BaZnOTe (P63mc); r2SCAN; volume: 26 Å^3/atom
As4Mg3Pd7 (No. 12); r2SCAN; volume: 17 Å^3/atom
Ca2Mn3O20Sr7V2 (No. 12); r2SCAN+U; volume: 14 Å^3/atom
Ag2BeSnS4 (I-42m); r2SCAN; volume: 21 Å^3/atom
B3BeTi2 (No. 25); r2SCAN; volume: 9 Å^3/atom
Pr3AsBr3 (I4132); r2SCAN+rVV10; volume: 31 Å^3/atom
BaO16V8 (No. 2); r2SCAN+U; volume: 12 Å^3/atom
ordered Mg0.9375Zn0.0625 (No. 187); r2SCAN; volume: 22 Å^3/atom
4H-barium rhodate (No. 194); r2SCAN; volume: 14 Å^3/atom; vs measured: volume = 13.78 Å³/atom (diffraction)
BiLa8Sn5 (No. 82); r2SCAN+rVV10; volume: 34 Å^3/atom
Bi2S5Sr2 (No. 62); r2SCAN+rVV10; volume: 26 Å^3/atom
CrGe2Hf (No. 55); r2SCAN; volume: 16 Å^3/atom
Tl2O3 (Ia-3); r2SCAN; volume: 15 Å^3/atom; vs measured: volume = 14.65 Å³/atom (diffraction)
BaGa3Sn (No. 107); r2SCAN; volume: 25 Å^3/atom
layered LiMoO2 (No. 166); r2SCAN; volume: 9 Å^3/atom
CoGa2Hf6 (No. 189); PBEsol; volume: 19 Å^3/atom
AgPb7Sn8Te16 (P1); HSEsol; volume: 32 Å^3/atom
BaO4Sb2 (No. 12); r2SCAN+rVV10; volume: 21 Å^3/atom
Ag16CoS24Sn7Te8Zn8 (No. 8); r2SCAN+rVV10; volume: 24 Å^3/atom
Bi2Se6Sr3 (No. 166); r2SCAN+rVV10; volume: 30 Å^3/atom
ErAsSe (P4/nmm); r2SCAN+rVV10; volume: 21 Å^3/atom
CuIn2LiSe4 (No. 82); HSE06+D3; volume: 24 Å^3/atom
Ag8Ge7P24PdSi8 (No. 8); r2SCAN; volume: 20 Å^3/atom
Cd2CuGaTe4 (No. 121); HSE06; volume: 31 Å^3/atom